{"formula": "KBH4 (potassium tetrahydridoborate)", "sg": "P6_3mc", "xc": "r²SCAN", "volume [Å3/atom]": 13.8, "lab value": "KBH4 (P42/nmc): volume = 12.01 Å³/atom (diffraction)"}
{"formula": "ScGaAl3", "sg": "Cmmm", "xc": "PBEsol", "volume [Å3/atom]": 16.7}
{"formula": "RbKNa2O2", "sg": "Pmma", "xc": "r²SCAN", "volume [Å3/atom]": 17.0}
{"formula": "Rb2NaBiF6", "sg": "Fm-3m", "xc": "r2SCAN+rVV10", "volume [Å3/atom]": 17.7, "lab value": "volume = 18.24 Å³/atom (diffraction)"}